trirutile-type Al$_2$TeO$_6$, ion: Cu, by: interstitial, directions: 1
functional: a learned potential (on structures that it relaxed and DFT didn't)
MLIP migration barrier of interstitial Cu along the lowest-energy path: 1.25 eV

Ga5Rh3GeO14 [R3]
functional: r²SCAN
shear modulus μ: 78 GPa
Young's modulus E: 202 GPa

Al1 N4 P1 Zn2 [I$\bar{4}$]
functional: r²SCAN
crystal density: 4.90 g/cm^3
decomposition energy (negative if stable): -34 meV atom⁻¹
cohesive energy (E$_{coh}$): 4.49 eV/atom

double perovskite Ba$_2$InSbO$_6$
functional: r²SCAN
shear modulus μ: 90 GPa
Young's modulus E: 225 GPa

Co3 Cs2 Ga13 [Pmma], (0 0 1) surface plane, treated as non-magnetic
functional: r²SCAN+rVV10
electron work function: 1.39 eV

C5 Hf6 Sn2 [R$\bar{3}$m], (0001) surface plane
functional: r²SCAN+rVV10
specific surface energy: 0.73 J m-2

BaGdO2 [R-3m]
functional: r²SCAN
crystal density: 7.81 g/cm^3
decomposition energy (negative if stable): 90 meV atom⁻¹
cohesive energy (E$_{coh}$): 5.89 eV/atom
DOS at E$_F$: 0.30 per eV per atom

As2 Cd2 Li4 S1 [P$\bar{3}$m1], neutral S vacancy (VS)
functional: r²SCAN+rVV10
total magnetic moment difference (cell with one vacancy minus perfect cell): 0.00 μB

C1 Ga2 Pd1 Ta3 [Fd$\bar{3}$m]
functional: r²SCAN
V/N: 14.4 Å³ per atom

Mo1 O7 Ti1 Zr1 [P2$_1$/c]
functional: r²SCAN+rVV10
total magnetic moment per atom: 0.00 μB/atom

diopside (CaMgSi2O6) [C2/c]
functional: TASK
computed offset of the lowest direct gap above the band gap from the TASK meta-GGA: 0.00 eV

VSbO4 [I41/amd]
functional: r²SCAN
V/N: 13.5 Å³ per atom

Fe1 O3 Sb1 [R$\bar{3}$]
functional: r²SCAN+U
total magnetic moment per atom: 0.00 μB/atom

Cr7 N32 Sn1 Ti1 Zn23 [Cm]
functional: r²SCAN
total magnetic moment per atom: 0.00 μB/atom

Ge3Se4 [C2/m]
functional: r²SCAN
formation energy per atom: -0.14 eV/atom

N1 Zr2 [P4$_2$/mnm], (2 1 0) surface plane
functional: r²SCAN
specific surface energy: 2.03 J m-2

Mg1 Mo2 O7 [C2/c], neutral O vacancy (VO)
functional: r²SCAN
total magnetic moment difference (cell with one vacancy minus perfect cell): 0.00 μB

Ag8 Ba1 S5 [P2$_1$/m]
functional: r²SCAN+rVV10
remark: with most of the surface rearranged
Wulff shape elongation: 1.07
flatness of the equilibrium crystal shape: 1.02
relative area of the most exposed facet family in the Wulff construction: 28 %
weighted surface energy γ̄ (Wulff shape): 0.61 J m-2
ΔE$_f$ (5 nm particle): -0.371 eV/atom
sphericity Ψ of the equilibrium particle shape: 0.94

wurtz-stannite Li$_2$CdSiS$_4$
functional: HSE06
computed band-gap energy: 3.87 eV
measured: band gap 3.76 eV

O7 Pb3 Ti2 [Cmc2$_1$]
functional: r²SCAN+rVV10
weighted surface energy γ̄ (Wulff shape): 0.57 J m-2
relative area of the most exposed facet family in the Wulff construction: 55 %
flatness of the equilibrium crystal shape: 2.25

Al1 Te1 Zr1 [P4/nmm]
functional: r²SCAN
total magnetic moment per atom: 0.00 μB/atom

C6 Zr7 [C2/m], Cu in dilute solid solution
functional: r²SCAN
volume change per Cu solute atom: 9.1 Å³

In1 Nd2 Ni1 [Cmcm], (1 1 1) surface plane, treated as non-magnetic
functional: PBEsol
electron work function: 3.42 eV

Hf1 Sc2 Te2 [I4/mmm]
functional: r²SCAN+rVV10
crystal density: 6.66 g/cm^3
decomposition energy (negative if stable): 207 meV atom⁻¹
cohesive energy (E$_{coh}$): 4.91 eV/atom
DOS at E$_F$: 0.70 per eV per atom

Nb9Rh26Pd9 [Cm]
functional: r²SCAN
shear modulus μ: 120 GPa
Young's modulus E: 311 GPa

Li1 Nb1 O6 Te1 [R3]
functional: r²SCAN
shear modulus μ: 104 GPa
Young's modulus E: 242 GPa

Si1 Te4 Y5 [I4/m], (0 0 1) surface plane
functional: r²SCAN
molecular NH$_3$ adsorption energy (DFT, r2SCAN): -1.04 eV

Cu2 La2 Ni1 [Cmcm], (0 1 0) surface plane, treated as non-magnetic
functional: r²SCAN
specific surface energy: 0.59 J m-2

TlBaCaY(C2O4)4·8H2O [C2]
functional: derived from HSE06, and from the study of self-trapping (r²SCAN+rVV10, with the carrier's self-interaction removed), with any spin-orbit correction
computed E$_g$ (incl. any SOC shift) − STH level depth: 1.80 eV

Al2 Ga1 Zr1 [I4/mmm]
functional: r²SCAN
bulk modulus K: 111 GPa

BeGa2SnP4 [I-4]
functional: r²SCAN+rVV10
formation energy per atom: -0.41 eV/atom

Ruddlesden-Popper Rb$_2$CdCl$_4$
functional: r²SCAN+rVV10
total magnetic moment per atom: 0.00 μB/atom